Simulation summary

[PET-OMat-S (machine-learned potential)] cubic GeCo (Pm-3m): energy of formation = -0.03 eV per atom
[PET-OMat-S (machine-learned potential)] monoclinic ordered Ta0.5Nb0.5SSe (C2/m), 2D sheet, 1-layer-thick film (remark: doubtful: it includes the strain energy of another functional's geometry): energy of formation = -0.92 eV per atom
[LAK] cubic PtSnS (P2_13) (remark: doubtful: it includes the strain energy of another functional's geometry): energy of formation = -0.61 eV per atom
[rev-vdW-DF2] monoclinic HfVSe4 (C2/m), 2D sheet, 1-layer-thick film: energy of formation = -0.89 eV per atom
[PBEsol] Y3AlO6 (R3): energy of formation = -3.45 eV per atom
[PBEsol] rhombohedral ordered TlCl0.5Br0.5 (R-3m): energy of formation = -0.92 eV per atom
[PBEsol] cubic Li2MgTl (Fm-3m): energy of formation = -0.23 eV per atom
[PBE] orthorhombic VNbO4 (Imm2): energy of formation = -2.49 eV per atom
[LDA] trigonal TiS2 (titanium(IV) sulfide) (P-3m1), 2D sheet, 1-layer-thick film (remark: doubtful: it includes the strain energy of another functional's geometry): energy of formation = -1.41 eV per atom
[PBE] rhombohedral ordered LuAl0.25Ga0.75O3 (R3): energy of formation = -2.80 eV per atom
[PBE+D3(BJ)] monoclinic HfSSe (P2/m): energy of formation = -1.51 eV per atom
[PBE+D4] rhombohedral Ga2C3N6 (R-3c) (remark: doubtful: it includes the strain energy of another functional's geometry): energy of formation = -0.06 eV per atom
[PBEsol] tetragonal Sc2Ni2In (P4/mbm): energy of formation = -0.55 eV per atom
[PBE] orthorhombic TiW2NbO8 (Pmmm): energy of formation = -2.27 eV per atom
[PW91] tetragonal LaIr2As2 (P4/nmm) (remark: doubtful: it includes the strain energy of another functional's geometry): energy of formation = -0.80 eV per atom
[r2SCAN] orthorhombic ZrTi2N3 (Immm): energy of formation = -1.93 eV per atom
[PET-OMat-S (machine-learned potential)] trigonal B3N2P (P3m1): energy of formation = -0.52 eV per atom
[MACE-MPA-0+D3(BJ) (machine-learned potential)] orthorhombic Ti3SiO8 (Immm): energy of formation = -3.11 eV per atom
[PBEsol] monoclinic ordered BiSbSe1.5Te1.5 (C2/m): energy of formation = -0.24 eV per atom
[PBE] ZrTaSnSe2S4, sheet: energy of formation = -0.90 eV per atom
[PET-OMat-S (machine-learned potential)] NbMoSn2S5Se3 (Cm) (remark: doubtful: it includes the strain energy of another functional's geometry): energy of formation = -0.47 eV per atom
[PBE] trigonal Cu3Ni3SeS5 (P3m1) (remark: doubtful: it includes the strain energy of another functional's geometry): energy of formation = -0.16 eV per atom
[PBE] D022 VPt3 (I4/mmm) (remark: doubtful: it includes the strain energy of another functional's geometry): energy of formation = -0.44 eV per atom [experiment: formation enthalpy = -110 kJ/mol (direct synthesis calorimetry at 1473 K)]
[PBE] trigonal HfSiC2 (P3m1): energy of formation = -0.09 eV per atom
[PET-MAD-S 1.6 (machine-learned potential)] tetragonal Zr4Ti4N5 (P-4m2): energy of formation = -1.55 eV per atom
[PET-MAD-S 1.6+D3(BJ) (machine-learned potential)] Hf3ZrS8 (P2/m): energy of formation = -1.90 eV per atom
[rVV10] Fe2SSe (P21/m), sheet, 1 layer (remark: doubtful): energy of formation = -0.28 eV per atom
[PBE] monoclinic Li5PCl2 (P2/m): energy of formation = -1.23 eV per atom
[AM05] In3PSbAs (Pmm2) (remark: doubtful: it includes the strain energy of another functional's geometry): energy of formation = -0.15 eV per atom
[PBEsol] monoclinic Na2CuF4 (P2_1/c): energy of formation = -2.22 eV per atom
[PBE] Sn2GeSiO8 (Pm): energy of formation = -1.76 eV per atom
[SevenNet-l3i5 (machine-learned potential)] monoclinic ordered HfTa0.5Nb0.5C2 (C2/m): energy of formation = -0.84 eV per atom